Relaxed structures from a DFT study of interstitial Ar in HfSiO4 (I41/amd)

They can include metastable forms and reference structures, such as a clean host or a free molecule. Learned potentials proposed many of the starting structures, and made any amorphous part.

A periodic cell (ArHf16O64Si16, charge -2), relaxed in r2SCAN with forces of up to 0.20 eV/Å left:
97
Lattice="6.5812 -6.5812 5.9708 6.5812 6.5812 5.9708 -6.5812 -6.5812 5.9708" pbc="T T T"
O -1.134 -1.796 2.558
O 1.289 -1.698 2.645
Si 0.037 -1.673 3.687
Hf 3.314 1.609 3.725
O 3.351 -2.882 4.115
O 3.319 -0.439 4.172
Ar -2.84 -3.019 4.512
O -0.05 -2.884 4.796
O 0.097 -0.45 4.764
Hf 0.033 -4.993 5.212
Si 3.312 -1.675 5.21
O -2.034 -5.196 5.644
O -4.451 -5.057 5.58
O 4.545 -4.952 5.623
O 2.094 -4.933 5.581
O 2.076 1.676 5.649
O 4.502 1.668 5.644
O 2.074 -1.717 6.268
O 4.507 -1.732 6.306
Si -3.261 -5.067 6.708
Si 3.301 -4.949 6.652
Hf 6.625 -1.654 6.687
Hf -0.066 -1.647 6.674
Si 3.292 1.677 6.726
Hf 6.599 4.889 6.704
O 0.089 -6.189 7.118
O 6.61 -6.177 7.12
O -0.028 -3.755 7.094
O 6.666 -3.743 7.074
O 6.624 0.412 7.137
O 6.515 2.834 7.123
O 3.23 -6.158 7.728
O -3.238 -3.793 7.72
O 3.289 0.367 7.736
O -3.292 -6.245 7.811
O 3.294 -3.767 7.751
O 3.329 2.827 7.883
Hf 3.3 -1.759 8.148
Hf -3.167 -8.343 8.212
Hf 3.243 -8.103 8.241
Si 0.018 -4.965 8.188
Si 6.637 -4.939 8.172
Si 6.574 1.631 8.199
O 1.188 -8.647 8.315
O -1.074 -8.181 8.648
O -1.193 -1.676 8.594
O 1.236 -1.694 8.602
O 5.377 -1.666 8.595
O 7.815 -1.691 8.644
O 5.415 -4.827 9.216
O -1.209 -4.955 9.256
O 1.231 -4.954 9.267
O 7.844 -4.95 9.26
O 5.348 1.549 9.275
O 7.775 1.671 9.289
Hf 3.285 1.299 9.629
Hf 9.894 1.628 9.613
Si 0.335 -8.182 9.702
Hf 3.353 -4.996 9.705
Si 0.015 -1.658 9.677
Si 6.588 -1.672 9.682
O 4.096 -6.948 9.943
O 2.007 -7.627 10.024
O 3.357 -2.931 10.035
O 9.916 -2.892 10.085
O 3.296 -0.597 10.077
O 9.933 -0.44 10.098
O 0.043 -0.427 10.738
O 6.583 -0.448 10.746
O 0.143 -9.449 10.767
O -0.153 -7.004 10.822
O -0.053 -2.859 10.759
O 6.604 -2.88 10.758
Hf 0.027 -11.508 11.165
Hf 6.559 -4.952 11.158
Hf 0.008 -4.941 11.185
Si 3.303 -1.807 11.192
Si 9.918 -1.661 11.159
Si 3.124 -7.232 11.355
O 4.554 -4.769 11.571
O 1.964 -4.547 11.615
O 2.086 -1.708 12.238
O 8.679 -1.623 12.185
O 11.116 -1.635 12.249
O 4.468 -7.968 12.309
O 4.52 -1.724 12.26
O 2.099 -8.164 12.395
Si 3.223 -5.13 12.532
Hf 6.603 -1.726 12.66
O 6.527 -3.809 13.015
O 6.615 -6.198 13.089
O 3.33 -3.817 13.722
O 3.26 -6.145 13.873
Hf 3.301 -8.248 14.14
Si 6.594 -4.962 14.141
O 7.839 -4.979 15.206
O 5.417 -4.942 15.258

A periodic cell (ArHf16O64Si16), relaxed in r2SCAN with forces of up to 0.26 eV/Å left:
97
Lattice="6.5812 -6.5812 5.9708 6.5812 6.5812 5.9708 -6.5812 -6.5812 5.9708" pbc="T T T"
O -1.233 -1.551 2.561
O 1.204 -1.729 2.745
Si -0.113 -1.668 3.719
Hf 3.294 1.664 3.725
O 3.43 -0.363 4.07
O 3.507 -2.765 4.15
O -0.527 -2.872 4.718
O 0 -0.47 4.828
Hf -0.101 -5.026 5.215
Si 3.474 -1.483 5.219
O 2.186 -5.458 5.648
O -2.114 -5.026 5.617
O 4.557 -4.95 5.634
O -4.513 -4.92 5.63
Ar 1.603 -3.213 5.622
O 2.089 1.649 5.656
O 4.524 1.629 5.661
O 4.636 -1.637 6.325
O 2.307 -1.147 6.337
Si 3.352 -5.076 6.721
Si -3.312 -4.956 6.715
Hf 6.642 -1.661 6.739
Hf -0.098 -1.594 6.733
Si 3.309 1.642 6.734
Hf 6.587 4.93 6.71
O -0.036 -6.164 7.13
O 6.617 -6.162 7.122
O 6.613 -3.73 7.141
O 6.657 0.421 7.15
O 6.571 2.857 7.149
O -0.234 -3.738 7.163
O 3.266 -3.765 7.719
O -3.323 -6.169 7.778
O -3.272 -3.731 7.785
O 3.308 2.873 7.797
O 3.399 -6.195 7.877
O 3.385 0.483 7.878
Hf -3.272 -8.236 8.229
Hf 3.29 -8.247 8.208
Si -0.049 -4.951 8.218
Si 6.596 -4.952 8.21
Hf 3.326 -1.608 8.193
Si 6.612 1.639 8.227
O -1.175 -8.225 8.594
O 1.236 -8.217 8.615
O 1.217 -1.704 8.553
O 5.379 -1.677 8.635
O 7.817 -1.656 8.649
O -1.2 -1.629 8.623
O -1.222 -4.973 9.334
O 7.806 -4.962 9.299
O 1.211 -4.941 9.254
O 5.381 -4.939 9.294
O 5.381 1.552 9.29
O 7.806 1.696 9.346
Si 0.024 -8.234 9.698
Hf 3.295 -4.942 9.695
Si 0.035 -1.666 9.686
Si 6.586 -1.683 9.71
Hf 3.299 1.638 9.704
Hf 9.924 1.587 9.704
O 9.955 -0.481 10.048
O 3.286 -9.446 10.122
O 3.292 -7.01 10.144
O 3.287 -2.878 10.097
O 9.875 -2.877 10.111
O 3.257 -0.455 10.118
O 0.043 -9.458 10.766
O 0.029 -7.021 10.784
O 0.016 -2.879 10.769
O 6.603 -2.892 10.788
O 6.552 -0.47 10.788
O 0.057 -0.445 10.76
Hf 0.029 -11.523 11.19
Si 3.292 -8.231 11.199
Hf 0.009 -4.951 11.203
Hf 6.595 -4.952 11.192
Si 3.283 -1.675 11.196
Si 9.883 -1.651 11.18
O 2.083 -4.924 11.604
O 4.517 -4.933 11.618
O 11.105 -1.645 12.237
O 2.086 -8.256 12.285
O 4.469 -8.155 12.328
O 2.077 -1.683 12.294
O 4.507 -1.676 12.269
O 8.669 -1.663 12.262
Si 3.294 -4.93 12.691
Hf 6.589 -1.661 12.693
O 6.559 -6.149 13.101
O 6.601 -3.726 13.102
O 3.273 -6.146 13.776
O 3.297 -3.732 13.795
Hf 3.298 -8.236 14.185
Si 6.595 -4.935 14.179
O 7.817 -4.953 15.243
O 5.386 -4.95 15.259

A periodic cell (ArHf16O64Si16, charge +2), relaxed in r2SCAN with forces of up to 0.38 eV/Å left:
97
Lattice="6.5812 -6.5812 5.9708 6.5812 6.5812 5.9708 -6.5812 -6.5812 5.9708" pbc="T T T"
O 1.055 -1.664 2.621
O -1.342 -1.722 2.739
Hf 3.291 1.658 3.74
Si -0.101 -1.669 3.77
O 3.224 -2.822 4.128
O 3.067 -0.409 4.147
O 0.006 -2.869 4.84
O -0.015 -0.444 4.823
Hf -0.018 -4.916 5.224
Si 3.239 -1.616 5.228
O 2.051 -4.912 5.645
O -2.12 -4.838 5.615
O 4.542 1.608 5.644
O 2.125 1.661 5.62
O -4.529 -4.962 5.653
O 4.479 -4.883 5.66
O 4.529 -1.577 6.221
O 2.076 -1.645 6.355
Si -3.314 -4.913 6.73
Si 3.264 -4.883 6.728
Si 3.326 1.67 6.732
Hf 6.538 4.892 6.682
Hf 6.573 -1.66 6.766
Hf 0.027 -1.638 6.762
O -0.008 -6.162 7.115
O 6.56 0.418 7.13
O 6.571 2.847 7.126
O 6.539 -6.193 7.156
O -0.006 -3.722 7.154
O 6.563 -3.735 7.153
O -3.322 -6.149 7.797
O 3.284 -6.109 7.795
O -3.288 -3.714 7.825
O 3.285 -3.675 7.815
O 3.272 0.457 7.822
O 3.32 2.893 7.83
Hf 3.307 -8.144 8.094
Hf -3.598 -8.214 8.191
Si 6.568 -4.955 8.214
Si 0.019 -4.948 8.216
Hf 3.284 -1.617 8.22
Si 6.554 1.637 8.214
O 1.224 -8.237 8.492
O -1.204 -1.657 8.627
O 1.225 -1.631 8.65
O 5.347 -1.623 8.601
O 7.788 -1.665 8.653
Ar -1.291 -7.776 9.053
O -1.188 -5.014 9.317
O 1.242 -4.938 9.287
O 5.362 -4.948 9.299
O 7.789 -4.941 9.292
O 7.771 1.63 9.293
O 5.332 1.672 9.297
Hf 3.312 -4.854 9.725
Si 0.003 -1.682 9.715
Si 6.549 -1.644 9.687
Hf 3.246 1.604 9.72
Hf 9.852 1.66 9.719
Si 1.067 -8.484 10.073
O 9.897 -2.854 10.119
O 3.336 -2.806 10.14
O 3.299 -0.398 10.141
O 9.882 -0.411 10.086
O 2.719 -9.204 10.189
O 3.344 -6.919 10.159
O 0.12 -9.529 10.825
O 0.505 -7.135 10.839
O -0.009 -2.911 10.779
O 6.514 -2.847 10.781
O 0.001 -0.489 10.818
O 6.544 -0.422 10.765
Hf 6.616 -4.983 11.14
Hf -0.037 -11.592 11.24
Hf 0.063 -4.987 11.203
Si 3.315 -1.608 11.235
Si 9.893 -1.616 11.151
Si 3.32 -8.061 11.294
O 2.113 -4.862 11.62
O 4.553 -4.857 11.632
O 8.677 -1.551 12.207
O 4.564 -8.271 12.254
O 2.038 -1.649 12.262
O 11.081 -1.625 12.261
O 2.135 -8.165 12.403
O 4.486 -1.571 12.369
Hf 6.644 -1.62 12.562
Si 3.327 -4.889 12.703
O 7.244 -3.765 12.911
O 6.513 -6.098 13.1
O 5.917 -3.446 13.627
O 3.325 -6.126 13.756
O 3.275 -3.68 13.802
Hf 3.3 -8.212 14.215
Si 6.517 -4.941 14.246
O 7.766 -4.928 15.286
O 5.343 -5.101 15.373

A periodic cell (ArHf16O64Si16, charge +1, atomic moments summing to 1 μB), relaxed in r2SCAN with forces of up to 0.24 eV/Å left:
97
Lattice="6.5812 -6.5812 5.9708 6.5812 6.5812 5.9708 -6.5812 -6.5812 5.9708" pbc="T T T"
O -1.214 -1.646 2.648
O 1.219 -1.638 2.669
Si -0.004 -1.638 3.74
Hf 3.294 1.623 3.748
O 3.284 -2.855 4.168
O 3.296 -0.427 4.171
O -0.004 -2.838 4.842
O -0.012 -0.419 4.817
Hf -0.016 -4.926 5.243
Si 3.276 -1.642 5.243
O 4.49 -4.967 5.636
O 2.074 -4.945 5.632
O 2.088 1.64 5.636
O 4.5 1.678 5.614
O -2.08 -4.964 5.669
O -4.516 -4.935 5.658
O 4.494 -1.676 6.315
O 2.067 -1.631 6.316
Si -3.294 -4.976 6.726
Si 3.277 -4.947 6.729
Hf 6.515 -1.799 6.72
Hf 0.005 -1.642 6.713
Si 3.298 1.65 6.718
Hf 6.584 4.961 6.71
O 0.013 -6.155 7.124
O 6.607 -6.173 7.123
O 6.521 -3.785 7.097
O 0.011 -3.723 7.145
O 6.582 2.899 7.111
O 6.115 0.529 7.203
O -3.313 -6.175 7.814
O 3.278 -6.155 7.814
O -3.23 -3.789 7.842
O 3.28 -3.722 7.795
O 3.295 0.437 7.801
O 3.289 2.874 7.775
Hf -3.293 -8.2 8.231
Hf 3.291 -8.228 8.21
Si 6.586 -4.973 8.21
Si 0.014 -4.948 8.212
Hf 3.285 -1.642 8.226
Si 6.429 1.794 8.272
O 1.222 -8.215 8.645
O -1.204 -1.681 8.626
O 5.364 -1.698 8.625
O 1.221 -1.632 8.622
O -1.213 -8.173 8.661
O 7.78 -1.939 8.65
O -1.199 -4.967 9.303
O 5.372 -4.965 9.268
O 1.217 -4.946 9.308
O 7.808 -4.934 9.28
O 7.707 1.761 9.314
O 5.282 1.788 9.378
Si 0.012 -8.201 9.732
Hf 3.308 -4.926 9.695
Si 6.576 -1.713 9.716
Si 0.015 -1.645 9.698
Hf 3.247 1.646 9.721
Hf 9.898 1.697 9.752
O 9.806 -0.436 10.032
O 3.316 -9.455 10.068
O 9.916 -2.868 10.125
O 3.289 -2.838 10.097
O 3.3 -0.418 10.123
O 3.279 -7.011 10.185
O 6.595 -0.431 10.726
O -0.046 -9.449 10.784
O 0.008 -2.858 10.774
O 6.56 -2.873 10.841
O -0.006 -0.427 10.768
O 0.069 -7.018 10.874
Hf -0.001 -11.536 11.191
Si 3.293 -8.294 11.193
Hf -0.022 -4.893 11.166
Hf 6.627 -4.936 11.186
Si 3.293 -1.637 11.198
Si 9.86 -1.618 11.176
O 4.594 -4.78 11.526
O 2.167 -4.825 11.6
O 11.085 -1.592 12.247
O 2.085 -8.521 12.255
O 4.502 -8.28 12.288
O 2.073 -1.638 12.272
O 4.504 -1.647 12.289
O 8.651 -1.632 12.263
Si 3.451 -4.774 12.633
Hf 6.581 -1.647 12.7
O 6.576 -6.144 13.108
O 6.586 -3.707 13.133
Ar 1.681 -6.428 13.458
O 3.805 -6.036 13.707
O 3.287 -3.679 13.801
Hf 3.358 -8.393 14.189
Si 6.578 -4.929 14.191
O 5.375 -4.898 15.296
O 7.787 -4.941 15.274

A periodic cell (ArHf16O64Si16), relaxed in r2SCAN with forces of up to 0.25 eV/Å left:
97
Lattice="6.5812 -6.5812 5.9708 6.5812 6.5812 5.9708 -6.5812 -6.5812 5.9708" pbc="T T T"
O -1.222 -1.619 2.638
O 1.213 -1.633 2.651
Si -0.01 -1.627 3.724
Hf 3.282 1.64 3.723
O 3.259 -2.85 4.135
O 3.291 -0.424 4.137
O -0.031 -2.844 4.807
O -0.006 -0.431 4.83
Hf -0.005 -4.934 5.216
Si 3.291 -1.635 5.212
O -4.505 -4.961 5.637
O 4.496 -4.979 5.563
O 2.079 -4.912 5.624
O 2.104 1.668 5.595
O 4.513 1.661 5.618
O -2.07 -4.936 5.652
O 2.081 -1.654 6.291
O 4.512 -1.646 6.276
Si -3.301 -4.965 6.713
Si 3.311 -4.946 6.691
Hf 0.04 -1.697 6.704
Hf 6.576 -1.642 6.705
Si 3.3 1.651 6.701
Hf 6.572 4.94 6.702
O -0.011 -6.154 7.114
O 6.562 -6.158 7.099
O 0.071 -3.76 7.051
O 6.534 -3.734 7.122
O 6.562 0.438 7.124
O 6.567 2.873 7.148
O -3.282 -6.173 7.791
O 3.292 -6.159 7.774
O -3.337 -3.751 7.791
O 3.331 -3.723 7.764
O 3.311 0.427 7.77
O 3.308 2.864 7.786
Hf -3.291 -8.231 8.198
Hf 3.286 -8.23 8.204
Si 6.56 -4.955 8.199
Si -0.004 -4.93 8.184
Hf 3.302 -1.64 8.192
Si 6.571 1.651 8.204
O -1.217 -8.209 8.63
O 1.22 -8.232 8.633
O -1.125 -2.17 8.629
O 7.744 -1.721 8.592
O 1.244 -1.647 8.609
O 5.343 -1.617 8.604
O 1.219 -4.923 9.241
O 5.352 -4.963 9.297
O 7.783 -4.957 9.272
O -1.219 -4.945 9.266
O 5.364 1.624 9.288
O 7.749 1.728 9.331
Si 0.003 -8.217 9.707
Hf 3.282 -4.932 9.685
Si 0.039 -1.775 9.696
Si 6.545 -1.655 9.688
Hf 3.337 1.642 9.711
Hf 9.77 1.704 9.704
O 3.352 -9.44 10.12
O 3.265 -7.006 10.123
O 3.311 -2.859 10.096
O 9.818 -2.863 10.104
O 3.304 -0.429 10.112
O 9.653 -0.434 10.132
O -0.048 -0.459 10.687
O 0.071 -9.38 10.847
O 0.007 -6.987 10.772
O 6.533 -2.866 10.752
O 6.586 -0.43 10.758
O 0.096 -2.891 10.856
Hf 0.022 -11.47 11.168
Si 3.306 -8.225 11.2
Hf -0.013 -4.944 11.181
Hf 6.588 -4.933 11.201
Si 3.29 -1.649 11.184
Si 9.815 -1.649 11.191
O 2.044 -4.828 11.505
O 4.479 -5.012 11.69
O 11.071 -1.642 12.23
O 2.076 -8.312 12.263
O 4.503 -8.174 12.316
O 4.5 -1.657 12.272
O 8.637 -1.666 12.303
O 2.076 -1.634 12.268
Si 3.161 -4.946 12.664
Hf 6.571 -1.612 12.669
O 6.694 -3.639 13.019
O 6.808 -6.036 13.09
O 2.742 -6.149 13.664
O 3.278 -3.747 13.771
Hf 3.175 -8.309 14.16
Si 6.749 -4.759 14.166
Ar 4.888 -6.502 14.513
O 7.91 -4.896 15.274
O 5.571 -4.447 15.284

A periodic cell (ArHf16O64Si16), relaxed in r2SCAN with forces of up to 0.25 eV/Å left:
97
Lattice="6.5812 -6.5812 5.9708 6.5812 6.5812 5.9708 -6.5812 -6.5812 5.9708" pbc="T T T"
O 0.483 0.474 1.207
O -1.24 -1.777 2.672
O 1.192 -1.723 2.669
Si -0.027 -1.695 3.749
Hf 3.268 1.613 3.741
O 3.229 -2.841 4.122
O 3.251 -0.436 4.153
O -0.031 -2.888 4.848
O -0.02 -0.454 4.804
Hf -0.061 -4.956 5.232
Si 3.26 -1.65 5.234
O -4.493 -4.88 5.593
O 1.965 -4.863 5.599
O 4.352 -4.639 5.647
O -2.097 -4.964 5.65
O 2.042 1.63 5.685
O 4.474 1.601 5.658
O 4.471 4.314 6.222
O 2.044 -1.642 6.314
O 4.482 -1.638 6.307
Si -3.318 -4.953 6.722
Si 3.094 -4.767 6.738
Hf -0.022 -1.663 6.737
Hf 6.552 -1.654 6.732
Si 3.264 1.634 6.743
Hf 6.65 4.812 6.727
Ar 4.822 -6.639 6.852
O 6.564 -3.721 7.146
O 6.533 0.393 7.142
O 6.628 2.798 7.136
O -0.041 -6.167 7.167
O -0.021 -3.731 7.162
O -3.307 -6.169 7.801
O -3.322 -3.731 7.778
O 3.283 0.422 7.825
O 2.843 -5.969 7.858
O 3.196 -3.614 7.851
O 3.184 2.808 7.876
Hf 3.215 -8.319 8.247
Hf -3.311 -8.247 8.235
Si -0.037 -4.944 8.242
Si 6.673 -4.933 8.231
Hf 3.269 -1.607 8.246
Si 6.569 1.594 8.226
O 1.183 -8.265 8.644
O -1.243 -8.243 8.647
O 5.34 -1.652 8.646
O 1.193 -1.609 8.642
O 7.77 -1.633 8.633
O -1.24 -1.692 8.662
O 5.354 -5.02 9.208
O -1.265 -4.936 9.308
O 5.341 1.637 9.291
O 7.779 1.584 9.295
O 1.132 -4.891 9.375
O 7.792 -4.866 9.39
Si -0.033 -8.237 9.721
Hf 3.226 -4.933 9.704
Si -0.012 -1.65 9.729
Si 6.56 -1.66 9.72
Hf 3.265 1.632 9.724
Hf 9.844 1.645 9.741
O 9.718 -2.91 10.034
O 3.257 -9.447 10.131
O 3.291 -7.031 10.086
O 3.297 -2.874 10.148
O 9.938 -0.478 10.231
O 3.266 -0.436 10.158
O -0.007 -9.449 10.799
O -0.024 -7.02 10.789
O 0.072 -2.877 10.797
O 6.549 -2.874 10.804
O -0.028 -0.445 10.829
O 6.563 -0.449 10.807
Hf 0.037 -11.486 11.21
Si 3.274 -8.22 11.204
Hf -0.026 -4.956 11.212
Hf 6.557 -4.959 11.21
Si 9.856 -1.805 11.201
Si 3.299 -1.667 11.219
O 2.063 -4.992 11.633
O 4.491 -4.966 11.609
O 2.052 -8.211 12.277
O 4.488 -8.232 12.285
O 2.09 -1.708 12.303
O 8.661 -1.658 12.311
O 4.506 -1.647 12.3
Si 3.285 -4.972 12.708
Hf 6.561 -1.656 12.707
O 6.535 -6.169 13.12
O 6.544 -3.735 13.131
O 3.294 -6.178 13.807
O 3.292 -3.748 13.782
Hf 3.265 -8.249 14.192
Si 6.539 -4.957 14.205
O 5.345 -4.958 15.314
O 7.758 -4.967 15.287

A periodic cell (ArHf16O64Si16, charge -2), relaxed in r2SCAN with forces of up to 0.24 eV/Å left:
97
Lattice="6.5812 -6.5812 5.9708 6.5812 6.5812 5.9708 -6.5812 -6.5812 5.9708" pbc="T T T"
O 1.221 -1.627 2.636
O -1.214 -1.616 2.7
Si 0.024 -1.654 3.729
Hf 3.293 1.662 3.719
O 3.218 -2.849 4.126
O 3.312 -0.418 4.148
O 0.021 -2.885 4.8
O 0.038 -0.432 4.788
Hf 0.003 -4.963 5.186
Si 3.283 -1.648 5.21
O -2.05 -4.941 5.628
O 2.059 -4.947 5.631
O 4.498 -4.938 5.618
O 2.108 1.654 5.598
O -4.479 -4.817 5.667
O 4.529 1.606 5.652
O 2.076 -1.667 6.293
O 4.505 -1.682 6.284
Si 3.287 -4.956 6.697
Si -3.259 -4.93 6.713
Hf 6.571 -1.755 6.741
Hf -0.012 -1.657 6.715
Si 3.284 1.627 6.716
Hf 6.519 5.068 6.651
O 6.599 2.836 7.003
O -0.023 -6.236 7.075
O 6.562 -3.758 7.136
O 6.559 0.374 7.149
O 6.499 -6.151 7.155
O 0.028 -3.785 7.169
O -3.285 -6.169 7.765
O 3.36 -6.181 7.765
O -3.226 -3.735 7.812
O 3.237 -3.748 7.794
O 3.296 0.391 7.768
O 3.223 2.782 7.84
Hf -3.294 -8.266 8.185
Hf 3.295 -8.297 8.194
Si 0.008 -5.06 8.179
Si 6.571 -4.941 8.231
Hf 3.205 -1.642 8.213
Si 6.562 1.684 8.159
O -1.214 -1.565 8.461
O -1.226 -8.284 8.62
O 1.211 -8.298 8.595
O 5.343 -1.707 8.619
O 7.778 -1.727 8.58
O 1.155 -1.381 8.551
O 1.236 -5.187 9.242
O 5.345 1.682 9.235
O 7.771 1.675 9.241
O -1.183 -5.053 9.307
O 5.365 -4.925 9.303
O 7.814 -4.944 9.263
Si -0.177 -0.637 9.502
Si -0.006 -8.384 9.663
Hf 3.304 -4.985 9.674
Si 6.582 -1.667 9.675
Hf 3.249 1.641 9.7
Hf 9.856 1.65 9.671
O 9.695 -0.415 10.035
O 3.295 -9.452 10.097
O 3.273 -7.021 10.11
O 3.219 -2.876 10.088
O 10.007 -2.857 10.088
O 3.369 -0.441 10.12
Ar 0.413 -3.001 10.374
O 6.59 -0.432 10.714
O 0.042 -9.508 10.821
O -0.011 -7.175 10.78
O 6.621 -2.873 10.772
O 11.862 -1.012 10.832
O 0.798 -0.366 10.912
Hf 0.037 -11.574 11.15
Si 3.277 -8.244 11.174
Hf -0.023 -5.277 11.229
Hf 6.582 -4.946 11.239
Si 3.306 -1.666 11.197
Si 10.19 -1.588 11.153
O 2.038 -5.018 11.579
O 4.465 -4.901 11.569
O 4.504 -8.267 12.213
O 4.557 -1.686 12.241
O 8.78 -1.593 12.21
O 2.064 -8.241 12.259
O 2.137 -1.795 12.328
O 11.046 -2.058 12.535
Hf 6.683 -1.753 12.645
Si 3.263 -4.941 12.657
O 6.539 -6.134 12.956
O 6.6 -3.808 13.104
O 3.306 -6.162 13.717
O 3.207 -3.74 13.737
Hf 3.314 -8.224 14.166
Si 6.501 -5.118 14.295
O 5.233 -4.553 15.213
O 7.829 -4.749 15.255

A periodic cell (ArHf16O64Si16), relaxed in r2SCAN with forces of up to 0.19 eV/Å left:
97
Lattice="6.5812 -6.5812 5.9708 6.5812 6.5812 5.9708 -6.5812 -6.5812 5.9708" pbc="T T T"
O 1.217 -1.686 2.647
O -1.216 -1.716 2.661
Si 0.006 -1.657 3.735
Hf 3.318 1.668 3.715
O 3.289 -2.837 4.145
O 3.276 -0.421 4.111
O 0.033 -2.857 4.827
O -0.02 -0.423 4.796
Hf 0.046 -4.928 5.216
Si 3.285 -1.614 5.223
O 2.079 -4.938 5.635
O -1.968 -4.842 5.597
O 4.469 -4.849 5.58
O -4.339 -4.554 5.613
O 2.065 1.635 5.623
O 4.493 1.624 5.647
O 2.072 -1.617 6.306
O 4.506 -1.611 6.298
Ar -4.921 -6.533 6.737
Si 3.296 -4.924 6.712
Si -3.11 -4.745 6.723
Hf -0.004 -1.636 6.723
Hf 6.589 -1.635 6.723
Si 3.271 1.637 6.723
Hf 6.481 4.849 6.726
O 0.007 -3.703 7.148
O 6.581 -3.72 7.125
O 6.598 0.417 7.129
O 6.523 2.83 7.125
O 0.02 -6.139 7.154
O 6.008 -6.106 7.206
O 3.27 -6.136 7.795
O -2.915 -5.976 7.83
O 3.296 -3.702 7.769
O 3.27 0.431 7.822
O 3.257 2.859 7.798
O -3.213 -3.605 7.85
Hf -3.241 -8.282 8.227
Hf 3.289 -8.215 8.222
Si 0.012 -4.917 8.228
Si 6.447 -4.921 8.226
Hf 3.289 -1.639 8.217
Si 6.573 1.623 8.211
O -1.206 -8.235 8.63
O 1.221 -8.214 8.637
O -1.223 -1.601 8.623
O 5.367 -1.618 8.623
O 7.795 -1.632 8.629
O 1.211 -1.65 8.65
O 7.771 -5.006 9.2
O 1.233 -4.908 9.301
O 5.365 1.619 9.282
O 7.802 1.66 9.276
O -1.168 -4.873 9.352
O 5.336 -4.811 9.389
Si 0.007 -8.208 9.708
Hf 3.28 -4.934 9.712
Si -0.022 -1.626 9.714
Si 6.579 -1.636 9.709
Hf 3.303 1.688 9.731
Hf 9.874 1.659 9.707
O 3.392 -2.875 10.032
O 3.341 -9.381 10.066
O 3.309 -6.98 10.119
O 9.834 -2.85 10.134
O 9.875 -0.414 10.142
O 3.211 -0.438 10.221
O -0.02 -9.421 10.786
O -0.001 -6.994 10.78
O -0.078 -2.848 10.787
O 6.6 -2.846 10.796
O -0.048 -0.416 10.804
O 6.582 -0.419 10.788
Hf -0.065 -11.454 11.19
Si 3.299 -8.203 11.19
Hf 0.001 -4.927 11.198
Hf 6.575 -4.926 11.2
Si 3.293 -1.761 11.194
Si 9.837 -1.643 11.206
O 2.078 -4.94 11.624
O 4.513 -4.919 11.651
O 2.109 -2.184 12.22
O 2.075 -8.195 12.262
O 4.512 -8.21 12.272
O 11.044 -1.693 12.292
O 4.498 -1.636 12.29
O 8.633 -1.616 12.289
Si 3.29 -4.921 12.706
Hf 6.581 -1.628 12.695
O 6.599 -6.143 13.111
O 6.605 -3.709 13.12
O 3.276 -6.138 13.782
O 3.365 -3.745 13.835
Hf 3.286 -8.17 14.198
Si 6.601 -4.929 14.194
O 5.379 -4.928 15.273
O 7.794 -4.939 15.306

A periodic cell (ArHf16O64Si16, charge +1, atomic moments summing to 1 μB), relaxed in r2SCAN with forces of up to 0.24 eV/Å left:
97
Lattice="6.5812 -6.5812 5.9708 6.5812 6.5812 5.9708 -6.5812 -6.5812 5.9708" pbc="T T T"
O -1.215 -1.688 2.646
O 1.201 -1.922 2.674
Si -0.004 -1.701 3.739
Hf 3.315 1.702 3.768
O 3.335 -2.857 4.147
O 3.223 -0.426 4.058
O 0.012 -0.421 4.75
O -0.023 -2.864 4.862
Hf 0.046 -4.926 5.209
Si 3.279 -1.608 5.199
O 2.087 -4.93 5.628
O 4.499 -4.891 5.606
O -4.413 -4.802 5.618
O -1.988 -4.781 5.551
O 2.075 1.647 5.624
O 4.489 1.625 5.629
O 2.069 -1.624 6.286
O 4.504 -1.581 6.271
Si 3.297 -4.919 6.711
Si -3.133 -4.765 6.658
Hf 0 -1.635 6.723
Hf 6.585 -1.61 6.703
Si 3.276 1.644 6.722
Hf 6.514 4.79 6.713
O -0.002 -6.133 7.131
O 6.581 -3.671 7.103
O 6.607 0.419 7.116
O 6.519 2.805 7.092
O 6.092 -6.037 7.195
O 0.002 -3.697 7.156
Ar -4.933 -6.417 7.449
O -2.801 -6.029 7.733
O 3.294 -6.133 7.794
O -3.288 -3.666 7.823
O 3.288 -3.697 7.769
O 3.277 0.436 7.808
O 3.281 2.87 7.787
Hf -3.225 -8.375 8.213
Hf 3.285 -8.212 8.221
Si -0.005 -4.919 8.213
Hf 3.29 -1.636 8.201
Si 6.585 1.617 8.205
Si 6.426 -4.773 8.267
O -1.205 -8.247 8.619
O 1.223 -8.203 8.616
O 1.222 -1.625 8.64
O 5.367 -1.633 8.612
O 7.8 -1.628 8.631
O -1.213 -1.58 8.655
O -1.208 -4.892 9.317
O 1.205 -4.929 9.296
O 7.707 -4.817 9.303
O 5.371 1.624 9.262
O 7.808 1.658 9.273
O 5.282 -4.781 9.374
Si 0.014 -8.214 9.69
Hf 3.247 -4.925 9.716
Si 0.012 -1.609 9.727
Si 6.578 -1.627 9.703
Hf 9.876 1.637 9.712
Hf 3.305 1.667 9.687
O 3.296 -9.408 10.09
O 3.299 -6.988 10.116
O 3.318 -2.862 10.061
O 9.865 -2.845 10.13
O 9.877 -0.416 10.134
O 3.275 -0.419 10.179
O 0.005 -9.427 10.766
O -0.005 -6.997 10.762
O -0.048 -2.857 10.778
O 6.579 -2.829 10.804
O 6.573 -0.409 10.78
O 0.069 -0.426 10.868
Hf -0.025 -11.459 11.154
Si 3.294 -8.207 11.192
Hf -0.001 -4.945 11.183
Hf 6.566 -4.917 11.21
Si 3.294 -1.702 11.186
Si 9.857 -1.633 11.206
O 4.501 -4.954 11.634
O 2.064 -4.922 11.623
O 2.072 -8.21 12.263
O 4.506 -8.216 12.283
O 2.089 -1.935 12.251
O 4.504 -1.683 12.28
O 11.075 -1.667 12.278
O 8.649 -1.621 12.281
Si 3.287 -4.963 12.691
Hf 6.586 -1.632 12.678
O 6.596 -6.145 13.088
O 6.591 -3.711 13.108
O 3.265 -6.162 13.779
O 3.353 -3.776 13.806
Hf 3.288 -8.188 14.191
Si 6.595 -4.936 14.174
O 5.383 -4.956 15.266
O 7.797 -4.934 15.271
